DFT results

monoclinic RhPdSr2O6 (space group C2/m, No. 12) | HSE06 | computed least direct gap: 1.29 eV
triclinic TiIn2TlBr6 (space group P-1, No. 2) | HSE06 | computed least direct gap: 2.21 eV | computed band gap with spin-orbit coupling: 2.10 eV
C15H15N3O5Zn (space group P-1) | r²SCAN+rVV10 | computed least direct gap: 3.12 eV
alpha-hexacelsian (Al2BaSi2O8) | HSE06 | computed least direct gap: 6.88 eV | computed band gap with spin-orbit coupling: 6.70 eV
monoclinic PmK3Cl6 (space group P2_1/c, No. 14) | HSE06 (remark: 4f levels left out) | computed least direct gap: 6.70 eV
CsK2CoO2 (space group I4/mmm) | HSE06 | computed least direct gap: 2.66 eV
monoclinic ordered Mg0.5Zn0.5Se (space group Cm, No. 8) | GW (G0W0@r²SCAN) | computed least direct gap: 3.60 eV | quasiparticle weight at valence top: 0.78 | quasiparticle weight at conduction bottom: 0.81 | computed band gap with spin-orbit coupling: 3.48 eV | computed least direct gap with spin-orbit coupling: 3.48 eV
tetragonal SnTiO4 (space group I4_1md, No. 109) | GW (G0W0@r²SCAN) | computed least direct gap: 3.66 eV | quasiparticle weight at valence top: 0.74 | quasiparticle weight at conduction bottom: 0.75 | computed band gap with spin-orbit coupling: 3.66 eV | computed least direct gap with spin-orbit coupling: 3.66 eV
trigonal Ga2CoLa3O9 (space group P-3m1, No. 164) | HSE06 | computed least direct gap: 4.11 eV | computed band gap with spin-orbit coupling: 4.10 eV
post-perovskite MgGeO3 | GW (G0W0@r²SCAN) | computed least direct gap: 5.64 eV | quasiparticle weight at valence top: 0.80 | quasiparticle weight at conduction bottom: 0.85 | computed band gap with spin-orbit coupling: 5.61 eV | computed least direct gap with spin-orbit coupling: 5.64 eV [experiment: MgGeO3 (Pbca): optical gap = 5.68 eV (polycrystal, 295 K, diffuse reflectance)]
NaTlCa2Br6 (space group R3) | HSE06 | computed least direct gap: 4.80 eV | computed band gap with spin-orbit coupling: 4.56 eV | computed least direct gap with spin-orbit coupling: 4.56 eV
rhombohedral RhYF6 (space group R-3, No. 148) | HSE06 | computed least direct gap: 4.50 eV | computed band gap with spin-orbit coupling: 4.36 eV | computed least direct gap with spin-orbit coupling: 4.43 eV
YAgO2 (space group R-3m) | GW (G0W0@r²SCAN) | computed least direct gap: 4.63 eV | quasiparticle weight at valence top: 0.76 | quasiparticle weight at conduction bottom: 0.79 | computed band gap with spin-orbit coupling: 4.26 eV | computed least direct gap with spin-orbit coupling: 4.60 eV
TlPaF6 (space group R-3m) | HSE06 | computed least direct gap: 4.72 eV | computed band gap with spin-orbit coupling: 4.66 eV | computed least direct gap with spin-orbit coupling: 4.67 eV
orthorhombic PbCs2GeO4 (space group Pmmn, No. 59) | HSE06 | computed least direct gap: 4.41 eV | computed band gap with spin-orbit coupling: 3.79 eV | computed least direct gap with spin-orbit coupling: 4.11 eV
tetragonal CrFeAc2O6 (space group P4/mmm, No. 123) | HSE06 | computed least direct gap: 3.49 eV | computed band gap with spin-orbit coupling: 3.35 eV
monoclinic TlKRb2I4 (space group P2/m, No. 10) | HSE06 | computed least direct gap: 4.28 eV | computed band gap with spin-orbit coupling: 3.87 eV | computed least direct gap with spin-orbit coupling: 3.89 eV
monoclinic C6H14F4HfN2O2 (space group C2/c, No. 15) | HSE06 | computed least direct gap: 6.17 eV | computed band gap with spin-orbit coupling: 6.17 eV | computed least direct gap with spin-orbit coupling: 6.17 eV
tetragonal FeMg2F6 (space group P4_2/mnm, No. 136) | HSE06 | computed least direct gap: 4.41 eV
monoclinic OsAgTlCl6 (space group C2, No. 5) | HSE06 | computed least direct gap: 1.42 eV
tetragonal CuLaBaO4 (space group I4mm, No. 107) | r2SCAN | computed least direct gap: 0.68 eV
C17H15NO (space group P-1) | HSE06 | computed least direct gap: 3.84 eV | computed band gap with spin-orbit coupling: 3.79 eV
rhombohedral ThHSI (space group R3m, No. 160) | HSE06 | computed least direct gap: 4.27 eV | computed band gap with spin-orbit coupling: 3.99 eV | computed least direct gap with spin-orbit coupling: 4.12 eV
NH4Sn(HPO4)F (space group Pnma) | HSE06 | computed least direct gap: 4.04 eV | computed band gap with spin-orbit coupling: 3.67 eV | computed least direct gap with spin-orbit coupling: 4.03 eV